Calculations on rhodium triantimonide (Im-3) with r2SCANh yield an average volume per atom of 25 Å³/atom. In the lab, it shows a volume of 24.59 Å³/atom (diffraction).
Calculations on CsLu<sub>7</sub>Se<sub>11</sub> (Cmce) with r2SCAN meta-GGA yield an average volume per atom of 29 Å³/atom. Measurements on CsLu7Se11 (Cmce) find a volume of 28.19 Å³/atom (293 K, diffraction).
Calculations on langasite-type strontium tantalum gallium silicate with r2SCAN+rVV10 yield an average volume per atom of 13 Å³/atom. Experimentally, Sr3Ga3TaSi2O14 (P321) has a volume of 13.15 Å³/atom (diffraction).
With BLYP, we obtain for molybdenum(III) sulfide (P2<sub>1</sub>/m) an average volume per atom of 18 Å³/atom. When it is measured, the volume is 16.48 Å³/atom (diffraction).